Calculated properties

CoIr3 [Pm-3m], -1.2% biaxial strain in the (001) plane by SCAN+rVV10 => volume 12.5 A^3/atom
La-Lu-Co-Sn compound La3LuCo4Sn2 [#38] by BEEF-vdW (remark: doubtful) => volume 21.9 A^3/atom
tantalum phosphide TaP [#225] by r2SCAN => volume 16.0 A^3/atom
Ir-Cu-Al compound Ir2Cu3Al3 [#156], under biaxial strain of +1.5% in the (0001) plane by PET-OMAD-S (machine-learned potential) => volume 14.4 A^3/atom
Mo-Co compound MoCo5 [#65] by BEEF-vdW => volume 11.5 A^3/atom
barium calcium osmium oxide Ba2CaOsO6 [#87] by PET-OMat-S (machine-learned potential) (remark: not the ground state) => volume 15.1 A^3/atom [measured: Ba2CaOsO6 (Fm-3m): volume 14.60 Å³/atom (diffraction)]
AgCu2S2O10 [C2/m] by PBEsol (remark: doubtful: a label or description may not fit the structure that was computed) => volume 12.2 A^3/atom
vanadium iridium nickel silicide V2IrNi2Si4 [#156] by PBEsol => volume 14.1 A^3/atom